Simulation summary

Al₂Ag₂Te₃Se (C2) was studied in r2SCAN+rVV10, where its shear modulus μ equals 17 GPa and its Young's modulus of elasticity equals 46 GPa.
Within DFT-r2SCAN, Ti₄YLa₃O₁₄ (R3̄m) is found to have a shear modulus μ of 98 GPa and a Young's modulus of elasticity of 251 GPa.
Within r2SCAN+rVV10, AgCuZnSnS4 (I-4) is found to have a shear modulus μ of 23 GPa and a Young's modulus of elasticity of 63 GPa.
Nb₂B (I4/mcm) was studied in DFT-r2SCAN, where its shear modulus μ equals 156 GPa and its Young's modulus of elasticity equals 381 GPa.
Within r2SCAN+rVV10, Sn₂In₂CuAgS₈ (Imm2) is found to have a shear modulus μ of 28 GPa and a Young's modulus of elasticity of 75 GPa.
AuNi (P4/nmm) was studied in DFT-r2SCAN, where its shear modulus μ equals 34 GPa and its Young's modulus of elasticity equals 94 GPa. When AuNi (alloy, Fm-3m) is measured, the Young's modulus is 101 GPa (compression test).
Within r2SCAN+rVV10, ZrLa₃Sb₅ (P6₃/mcm) is found to have a shear modulus μ of 38 GPa and a Young's modulus of elasticity of 95 GPa.
Within r2SCAN+rVV10, Re₃Ba₅O₁₅I (P6₃cm) is found to have a shear modulus μ of 27 GPa and a Young's modulus of elasticity of 72 GPa.
Within r2SCAN+rVV10, W₁₁Ta₅ (Pm) is found to have a shear modulus μ of 127 GPa and a Young's modulus of elasticity of 333 GPa.
Within DFT-PBEsol, Pd₅B (P2₁/c) is found to have a shear modulus μ of 49 GPa and a Young's modulus of elasticity of 135 GPa.
Within DFT-r2SCAN, WCe₂C₂ (P4₂/mnm) is found to have a shear modulus μ of 68 GPa and a Young's modulus of elasticity of 173 GPa.
InSb₂Se₃ (C2/m) was studied in r2SCAN+rVV10, where its shear modulus μ equals 12 GPa and its Young's modulus of elasticity equals 31 GPa.
Within DFT-r2SCAN, Ag₂Ba (P6/mmm) is found to have a shear modulus μ of 16 GPa and a Young's modulus of elasticity of 43 GPa.
Sr7CuZr8(BO3)16 (P1) was studied in DFT-PBEsol, where its shear modulus μ equals 43 GPa and its Young's modulus of elasticity equals 113 GPa.
Within DFT-r2SCAN, Ra3GeO5 (I4/mcm) is found to have a shear modulus μ of 35 GPa and a Young's modulus of elasticity of 90 GPa.
Within DFT-r2SCAN, Ti₂Se (Pnma) is found to have a shear modulus μ of 75 GPa and a Young's modulus of elasticity of 191 GPa.
Within DFT-r2SCAN, tetragonal gadolinium molybdate is found to have a shear modulus μ of 31 GPa and a Young's modulus of elasticity of 79 GPa.
Within r2SCAN+rVV10, MgP4 (P21/c) is found to have a shear modulus μ of 42 GPa and a Young's modulus of elasticity of 105 GPa.
Within DFT-r2SCAN, BiLaO₃ (R3c) is found to have a shear modulus μ of 18 GPa and a Young's modulus of elasticity of 48 GPa.
LuMn2Ga2C (P4/mmm) was studied in DFT-r2SCAN, where its shear modulus μ equals 73 GPa and its Young's modulus of elasticity equals 181 GPa.
Within DFT-r2SCAN, Ta₄CaO₁₁ (P6₃22) is found to have a shear modulus μ of 57 GPa and a Young's modulus of elasticity of 155 GPa.
HZO (P2₁) was studied in DFT-r2SCAN, where its shear modulus μ equals 112 GPa and its Young's modulus of elasticity equals 287 GPa.
V6IrSi (Pm-3) was studied in DFT-r2SCAN, where its shear modulus μ equals 113 GPa and its Young's modulus of elasticity equals 291 GPa.
Within r2SCAN+rVV10, TlNa₃Rb (Cmmm) is found to have a shear modulus μ of 3 GPa and a Young's modulus of elasticity of 9 GPa.